DFT results

Crystal  Space group  Case  Functional  Remark  Result  experimental value
HfZr2S6  P-31m  on the lattice of HfTi2S6  rev-vdW-DF2  -  C33 83.32 GPa; C44 20.32 GPa; Poisson's ratio (Voigt–Reuss–Hill average) 0.249  -
hexagonal SmAgPb  P6_3mc  shear strain of +0.75% between the [1-100] and [0001] directions  DFT (PBEsol)  doubtful: the run may have ended in a false, metastable or unconverged electronic or spin state  DOS near EF (about ±0.2 eV) 3.610 states/eV per atom; spin polarization near the Fermi level 85.83 %  -
tetragonal LiCa2RuO6  I4/m  -  N12  -  formation energy per atom -1.79 eV atom⁻¹  -
1T-vanadium diselenide  -  under 1.5 GPa pressure  rVV10  -  atomic volume 20.1 A^3/atom  -
1T-PtSe2  P-3m1  -  rev-vdW-DF2  -  DOS near EF (about ±0.2 eV) 0.280 states/eV per atom; mean carrier speed at the Fermi energy 4.310 10⁵ m/s; ΔE relative to P21/c -137.0 meV per atom  -
monoclinic Sr2AuZn  P2_1/m  ε_biax = +1.5% in the (001) plane  DFT (r2SCAN)  -  atomic volume 30.7 A^3/atom  -
monoclinic Mn3IrRhSe8  Cm  under 4 GPa pressure  DFT (PBEsol)  not the ground state  DOS near EF (about ±0.4 eV) 0.632 states/eV per atom; spin polarization near the Fermi level 3.80 %; largest on-site spin moment 3.099 μ_B  -
trigonal Ga4NAsSb2  P3m1  -  DFT (r2SCAN)  -  DOS near EF (about ±0.2 eV) 0.173 states/eV per atom  -
rhombohedral PtSe  R-3m  -  r2SCAN+rVV10  -  atomic volume 19.6 A^3/atom  -
tetragonal YbPd2Pt  P4/mmm  ε_biax = +0.8% in the (001) plane  DFT (PBEsol)  -  DOS near EF (about ±0.2 eV) 0.938 states/eV per atom; mean carrier speed at the Fermi energy 3.443 10⁵ m/s; strain energy per atom 0.794 meV per atom; avg. in-plane stress (+ = tension) 1.129 GPa  -
trigonal PtAuPb2  P-3m1  -  DFT (r2SCAN)  -  a 4.491 angstrom; c-axis lattice parameter 5.506 angstrom; density ρ 13.92 g/cm^3; mean distance to the closest neighbouring atom 2.818 angstrom; minimum Au–neighbor distance d_min 2.753 angstrom  -
monoclinic Mg3Sn3Se4Te2  C2/m  -  hybrid DFT (HSE06)  doubtful: it includes the strain energy of another functional's geometry  formation energy per atom -0.70 eV atom⁻¹  -
La2Cu2Au3  C2/m  at 3 GPa  DFT (LDA)  -  DOS near EF (about ±0.2 eV) 0.577 states/eV per atom  -
orthorhombic Ta9Cu  Cmmm  under 1.5 GPa pressure  DFT (PBEsol)  -  DOS near EF (about ±0.2 eV) 1.182 states/eV per atom  -
cubic Mn4N (tetramanganese nitride)  Pm-3m  -  DFT (r2SCAN)  -  total magnetic moment per atom 2.80 μB/atom  saturation moment per atom = 0.2 μB (0 K)
orthorhombic HCl (hydrogen chloride)  Pnma  -  rev-vdW-DF2  doubtful: two programs disagree under rev-vdW-DF2  atomic volume 18.4 A^3/atom  HCl (Cmc21): volume = 19.77 Å³/atom (diffraction)
tetragonal Sr2Ca2Sb2Se  I4/mmm  -  PET-OMAD-S (machine-learned potential)  -  formation energy per atom -1.23 eV atom⁻¹  -
cubic Fe8Co4SnGe3  P-43m  -  SevenNet-l3i5 (machine-learned potential)  without LO-TO splitting  top zone-centre optical mode 255 cm^-1  -
rhombohedral Co3Ni2Cu2  R3m  -  DFT (r2SCAN)  -  DOS near EF (about ±0.2 eV) 0.768 states/eV per atom; spin polarization near the Fermi level -65.36 %; largest on-site spin moment 1.910 μ_B  -
tetragonal UPSe  P4/nmm  -  DFT (PBEsol)  -  atomic volume 19.7 A^3/atom  volume = 21.30 Å³/atom (diffraction)
orthorhombic Mg2Zn3S5  Imm2  -0.5% uniaxial strain parallel to [010]  DFT (r2SCAN)  -  average electron effective mass 0.23 m₀  -
triclinic CH3N3O2S  P-1  +2% uniaxial strain parallel to [001]  HSE06+D3  -  longest C bond length in the first coordination shell 1.090 angstrom; mean strain normal to the load axis -1.056 %  -
trigonal Ga2B2As3Sb  P3m1  ε_biax = +2% in the (10-10) plane  DFT (r2SCAN)  -  DOS near EF (about ±0.2 eV) 0.161 states/eV per atom; strain energy per atom 8.340 meV per atom; avg. in-plane stress (+ = tension) 3.526 GPa  -
monoclinic TaZnCd2In3  C2/m  using the VZnCd2In3 cell parameters  DFT (PBEsol)  -  theoretical E_gap 0.00 eV  -
AuBiTe  C2/c  +0.8% biaxial strain in the (001) plane  hybrid DFT (HSE06)  -  theoretical E_gap 0.48 eV  -
LaAsO4  I41/a  -  hybrid DFT (HSE06)  -  atomic volume 13.3 A^3/atom  -
trigonal Rb3BiAs6Se12  P-3  -  hybrid DFT (HSE06)  -  density ρ 4.303 g/cm^3; mean distance to the closest neighbouring atom 2.575 angstrom; a 9.961 angstrom; c-axis lattice parameter 8.365 angstrom; mean first-shell distance ⟨R⟩ for the Rb site 3.850 angstrom  -
tetragonal Ni5AlAs  P4/mmm  -  PET-OMat-S (machine-learned potential)  -  C44 106.0 GPa; Poisson's ratio (Voigt–Reuss–Hill average) 0.311; longitudinal wave velocity of the polycrystalline aggregate 5.924 km s⁻¹; transverse sound velocity vt of the polycrystalline aggregate 3.103 km s⁻¹; elastic Debye temperature θD 449.4 K  -
C18H4F4N4O4  P-1  -  rVV10  doubtful  average electron effective mass 4.00 m₀  -
Li2NbVS4  P-6m2  -  r2SCAN-L  -  average electron effective mass 1.00 m₀  -
K4NiPdS4  C2/m  -  hybrid DFT (HSE06)  -  density ρ 3.155 g/cm^3; mean distance to the closest neighbouring atom 2.661 angstrom; a 10.06 angstrom; unit cell dimension b 7.142 angstrom; c-axis lattice parameter 7.029 angstrom; conventional unit cell angle β 110.4 degrees  -
X2-Sc2SiO5  C2/c  -0.75% biaxial strain in the (001) plane  DFT (r2SCAN)  -  longest O bond length in the first coordination shell 2.318 angstrom; (001) out-of-plane strain 0.846 %  -